Q: What does GGA-PBEsol give for tetragonal LiAuZn2Ge (I4mm)?
A: The average volume per atom is 17.0 Å³/atom.

Task: estimate the r²SCAN result for K5HF4 (R-3m).
Answer: average volume per atom 19.3 Å³/atom

Q: What does r²SCAN give for rhombohedral Al7Sb5As2 (R3m)?
A: The average volume per atom is 27.6 Å³/atom.

Q: What does r²SCAN+rVV10 give for monoclinic La4SnAsTe2 (P2/m)?
A: The average volume per atom is 33.3 Å³/atom.

Q: What does GGA-PBEsol give for monoclinic Mg2Ge2P3As (C2) (67% unlike-species pairs, P1 ordering)?
A: The average volume per atom is 22.6 Å³/atom.

Task: estimate the HSE06+D3(BJ) result for monoclinic C8H18N2Te4 (C2/m).
Answer: average volume per atom 13.5 Å³/atom

Q: What does MACE-MPA-0 (machine-learned potential) give for cubic BaBiO3 (Pm-3m) (at p = 6 GPa)?
A: The average volume per atom is 16.5 Å³/atom.
When BaBiO3 (C2/m) at ambient pressure is measured, the volume is 16.42 Å³/atom (diffraction).

Q: What does CHGNet 0.3.0 (machine-learned potential) give for MgZnW2O8 (P2)?
A: The average volume per atom is 11.5 Å³/atom.